Computed values

When KMgAs [P4/nmm, no. 129] (constrained to the KMgSb lattice) is calculated with PBEsol, the theoretical minimum direct energy gap is 0.729 eV.

When GaAlN$_{2}$ [P3m1, no. 156] (at a pressure of 7.5 GPa) is calculated with HSE06@PBE, the theoretical minimum direct energy gap is 4.403 eV.

We ran PBE0@PBE on an atomically thin sheet of TlI and found that its theoretical minimum direct energy gap is 4.148 eV.

When Ba2ZrPbO6 [P4/mmm] (+1.5% uniaxial strain along [001]) is calculated with PBE0@PBE, the theoretical minimum direct energy gap is 2.757 eV.

In the lab, Zn2NCl (Pna21) shows a band gap of 3.21 eV. We ran PBE+D3(BJ) on Zn$_{2}$NCl [R3m, no. 160] (remark: doubtful: the gap is so narrow that the bands may be crossed or inverted) and found that its theoretical minimum direct energy gap is 0.027 eV.

In experiments on AlN (F-43m), the smallest direct gap is 5.93 eV (film, spectroscopic ellipsometry). We ran GW (G0W0@PBE) on AlN [F-43m] and found that its theoretical minimum direct energy gap is 5.379 eV.

When In2GaAlS6 [P-6m2] is calculated with PBEsol, the theoretical minimum direct energy gap is 0.350 eV.

When CO2 [P42/mnm] (at 4 GPa) is calculated with MS2, the theoretical minimum direct energy gap is 1.711 eV.

When an atomically thin sheet of W$_{2}$MoS$_{3}$Se$_{3}$ (+1.2% in-plane uniaxial strain perpendicular to the shortest lattice vector) is calculated with PBE, the theoretical minimum direct energy gap is 1.683 eV.

When ZrTiO4 (alloy, Pbcn) at ambient pressure is measured, the band gap is 3.65 eV (diffuse reflectance at room temperature). When ZrTiO$_{4}$ [P$\bar{4}$m2, no. 115] (at a pressure of 5 GPa) is calculated with GW (G0W0@PBE), the theoretical minimum direct energy gap is 3.952 eV.

Experiment gives unstrained NiPS3 (monoclinic, C2/m) an optical gap of 1.6 eV. When NiPS3 [C2/m] (+1.5% biaxial strain in the (001) plane, other dimensions held) is calculated with r²SCAN+rVV10, the theoretical minimum direct energy gap is 1.675 eV.

When Mg$_{2}$Pd$_{3}$O$_{8}$ [P6$_{3}$mc, no. 186] (shear strain of +1.12% between the [1$\bar{1}$00] and [0001] directions) is calculated with PBE0@PBE, the theoretical minimum direct energy gap is 3.213 eV.